Formula & Space group & Functional & Remark & Volume [Å³ per atom] & lab value \\
\hline
hexagonal titanium dicarbide & P6/mmm & PET-OMat-S (machine-learned potential) & doubtful: it relaxed to a cell whose proportions differ from the given one's by over 8% & 8.5 & - \\
Ag & Fm-3m & SCAN & - & 17.0 & volume = 17.05 Å³/atom (293 K, diffraction) \\